Calculated properties

According to HSE06+D3(BJ), YLu₂F₃Br₆ (space group C2/m) (+1% uniaxial strain along [001], other dimensions held) has a calculated smallest direct gap of 4.995 eV, a strain energy per atom of 0.493 meV atom⁻¹ and a σ (uniaxial, tension positive) of 0.586 GPa.
According to r2SCAN, In₂Ga₃As₅ (space group Imm2) has a calculated smallest direct gap of 0.398 eV. When Ga0.6In0.4As (alloy, F-43m) is measured, the band gap is 0.9 eV (polycrystal, direct, n-type, extrapolated to 0 K, optical absorption).
According to TASK, cadmium diarsenide (space group I4₁22) has a calculated smallest direct gap of 1.754 eV.
According to HSE06+D3(BJ), In4O4I3Br (space group Cm) has a calculated smallest direct gap of 1.979 eV and a hole conductivity effective mass (directional harmonic mean) of 0.615 m_0.
According to SCAN, K₄CdP₂ (space group R3̄m) has a calculated smallest direct gap of 1.262 eV.
At the RS-DDH level, Li2ZnSiS4 (space group I-42m) shows a calculated smallest direct gap of 4.628 eV.
According to GW (G0W0@r2SCAN), NaAgCdGeO₄ (space group I4̄) (on the lattice of NaAgCdPbO4) has a calculated smallest direct gap of 2.199 eV.
At the OFR2 level, AgCd₂GaSe₄ (space group I4̄2m) (on the lattice of AgCd2InSe4) shows a calculated smallest direct gap of 0.463 eV. Measurements on unstrained AgCd2GaSe4 (Pmn21) find a band gap of 1.7 eV (293 K, optical absorption edge).
According to LDA, Mg₂ZnAs₂ (space group P3m1) (-2.25% biaxial strain in the (0001) plane) has a calculated smallest direct gap of 0.692 eV.
At the rev-vdW-DF2 level, orthorhombic lanthanum tantalate (+2% uniaxial strain along [010], other dimensions held) shows a calculated smallest direct gap of 3.625 eV.
At the optB88-vdW level, Pb₅S₂Se₃ (space group R3̄m) shows a calculated smallest direct gap of 0.419 eV.
At the HSE06 level, InAl₅As₃Sb₃ (space group P3m1) (-0.5% biaxial strain in the (11-20) plane) shows a calculated smallest direct gap of 1.060 eV, a strain energy per atom of 0.547 meV atom⁻¹ and a mean in-plane stress σ∥ (positive = tensile) of -0.651 GPa.
At the HSE06 level, Cu₂ZnHfSe₄ (space group I4̄2m) shows a calculated smallest direct gap of 2.037 eV.
According to TASK, cubic barium fluoride (space group Fm3̄m) (started as fluorite) has a calculated smallest direct gap of 9.942 eV. Experiment gives it a smallest direct gap of 11.0 eV (fluorite, single crystal, Γ15-Γ1 interband transition, above exciton peak, reflection spectra).
According to HISS, germanium dioxide (space group Pna2₁) has a calculated smallest direct gap of 7.078 eV. In the lab, GeO2 (rutile, P42/mnm) shows a band gap of 4.68 eV.
According to optB88-vdW, CsBi₂F₇ (space group Cmmm) (+0.75% uniaxial strain along [001]) has a calculated smallest direct gap of 3.708 eV.
At the r2SCANh level, Ag₂SnTe₃ (space group Cmc2₁) shows a calculated smallest direct gap of 0.676 eV.
According to HSE06, CaIn2SnO6 (space group R3) (at 9 GPa) has a calculated smallest direct gap of 3.805 eV.
According to LDA, InScB2N4 (space group I-42m) has a calculated smallest direct gap of 2.290 eV.
According to PBEsol, ZnInPS (space group R3m) has a calculated smallest direct gap of 0.706 eV.
According to LDA, MgAl₂Se₄ (space group R3̄m) has a calculated smallest direct gap of 1.046 eV.
According to r2SCANh, AcInSe₂ (space group P2₁/m) (on the lattice of AcInTe2) has a calculated smallest direct gap of 2.254 eV.
At the HSE06 level, BeZn₄SSe₄ (space group R3m) (on the lattice of BeCd4SSe4) shows a calculated smallest direct gap of 1.862 eV.
At the DD-PBE0 level, Mg₄SSe₃ (space group Pm3̄m) (at 12 GPa) shows a calculated smallest direct gap of 3.152 eV.